DFT results

Task: estimate the r2SCAN result for Hf substituting for Zr in ZrTaCo4 [F-43m] (1 in 4).
Answer: density of states N(E) averaged over approximately E_F ± 0.4 eV 1.041 states/eV per atom, electron spin polarization in an energy window around E_F 3.35 %, net spin magnetization integrated over the cell 19.93 Bohr magnetons and highest spin magnetic moment among all atomic sites 1.448 Bohr magnetons

Task: estimate the HSE06 result for neutral B in an interstitial position (B_i) in Mg2Ga [R32, No. 155] (24-atom cell).
Answer: density of states N(E) averaged over approximately E_F ± 0.4 eV 0.324 states/eV per atom

Task: estimate the r2SCAN result for BaZn2Ga5 [Immm].
Answer: density of states N(E) averaged over approximately E_F ± 0.4 eV 0.252 states/eV per atom

Task: estimate the optPBE-vdW result for YSc2Rh3 [P4/mmm, No. 123].
Answer: density of states N(E) averaged over approximately E_F ± 0.4 eV 0.477 states/eV per atom

Q: What does r2SCAN give for Ta2Ir2Au [P4/mbm, No. 127]?
A: The density of states N(E) averaged over approximately E_F ± 0.4 eV is 0.557 states/eV per atom.

Q: What does r2SCAN give for a neutral W vacancy (11-fold site) in W3B [Cmcm] (24-atom cell)?
A: The density of states N(E) averaged over approximately E_F ± 0.4 eV is 0.498 states/eV per atom.

Task: estimate the PBEsol result for Ru5Si3 [Pbam].
Answer: density of states N(E) averaged over approximately E_F ± 0.4 eV 0.784 states/eV per atom

Q: What does PBEsol give for PdCu5Zn6 [Cmmm, No. 65]?
A: The density of states N(E) averaged over approximately E_F ± 0.4 eV is 0.290 states/eV per atom.

Task: estimate the r2SCAN+SOC result for Cd substituting for In (Cd_In) in ordered Mg2.5Zn0.5In [C2/m, No. 12] (1 in 8).
Answer: density of states N(E) averaged over approximately E_F ± 0.4 eV 0.358 states/eV per atom

Task: estimate the r2SCAN+D3(BJ) result for a neutral N monovacancy (V_N) (next to 2 Hf and 4 Ti) in HfTi4MoN6 [C2/m, No. 12] (36-atom cell).
Answer: density of states N(E) averaged over approximately E_F ± 0.4 eV 0.405 states/eV per atom

Q: What does r2SCAN+SOC give for Ag2Cu5Al5 [P3m1, No. 156]?
A: The density of states N(E) averaged over approximately E_F ± 0.4 eV is 0.294 states/eV per atom.

Q: What does HSE06 give for a neutral native Ge interstitial (Ge_i) in Y8Ge3PS4 [R-3m, No. 166] (32-atom cell)?
A: The density of states N(E) averaged over approximately E_F ± 0.4 eV is 0.191 states/eV per atom.

Q: What does r2SCAN+SOC give for Sc3TiIr4 [P4/mmm, No. 123]?
A: The density of states N(E) averaged over approximately E_F ± 0.4 eV is 0.461 states/eV per atom.

Task: estimate the v2-sregTM result for Cd substituting for Bi (Cd_Bi) (next to 1 Bi and 3 Pd) in PtPd3Bi8 [R-3, No. 148] (1 in 16).
Answer: density of states N(E) averaged over approximately E_F ± 0.4 eV 0.475 states/eV per atom

Task: estimate the PBEsol result for Pd6BiAs [C2/m, No. 12].
Answer: density of states N(E) averaged over approximately E_F ± 0.4 eV 0.627 states/eV per atom

Q: What does PBEsol give for B2 MnPd [Pm-3m, No. 221] (remark: not the ground state)?
A: The density of states N(E) averaged over approximately E_F ± 0.4 eV is 0.574 states/eV per atom, the electron spin polarization in an energy window around E_F is -42.10 % and the highest spin magnetic moment among all atomic sites is 3.988 Bohr magnetons.
Measurements on MnPd (CuAuI type, P4/mmm) find an ordered moment of 4.4 μB (for Mn, 298 K, neutron diffraction).

Task: estimate the MS-PBEl result for full-Heusler Co2FeAl.
Answer: density of states N(E) averaged over approximately E_F ± 0.4 eV 0.267 states/eV per atom, electron spin polarization in an energy window around E_F 54.65 % and highest spin magnetic moment among all atomic sites 2.799 Bohr magnetons
In the lab, CoFe0.5Al0.5 (Pm-3m) shows an ordered moment of 2.68 μB (film, 10 nm, for Fe, 300 K, XMCD sum rules).

Q: What does r2SCAN give for TiTa2Mo [Immm, No. 71]?
A: The density of states N(E) averaged over approximately E_F ± 0.4 eV is 1.094 states/eV per atom.

Task: estimate the MVS result for SrGaP2O8 [C2/m, No. 12].
Answer: density of states N(E) averaged over approximately E_F ± 0.4 eV 0.636 states/eV per atom

Q: What does HSE06 give for Nb2Cr3Al [R-3m, No. 166]?
A: The density of states N(E) averaged over approximately E_F ± 0.4 eV is 0.422 states/eV per atom.

Q: What does optB86b-vdW give for neutral antisite Bi on the Sc sublattice (Bi_Sc) (site 2 of 3) in Sc5BiTe4 [Immm, No. 71] (30-atom cell)?
A: The density of states N(E) averaged over approximately E_F ± 0.4 eV is 0.719 states/eV per atom.

Q: What does r2SCAN+rVV10 give for neutral antisite Ni on the Cu sublattice (Ni_Cu) (4-fold site) in Sr2Cu3NiAs4 [P-4m2, No. 115] (30-atom cell)?
A: The density of states N(E) averaged over approximately E_F ± 0.4 eV is 0.443 states/eV per atom.

Task: estimate the N12 result for Cu2HgPbS3Se [Cm, No. 8].
Answer: density of states N(E) averaged over approximately E_F ± 0.4 eV 0.378 states/eV per atom

Q: What does HSE06 give for a neutral O monovacancy (V_O) in Zr3TiO [Pm-3m, No. 221] (35-atom cell)?
A: The density of states N(E) averaged over approximately E_F ± 0.4 eV is 0.684 states/eV per atom.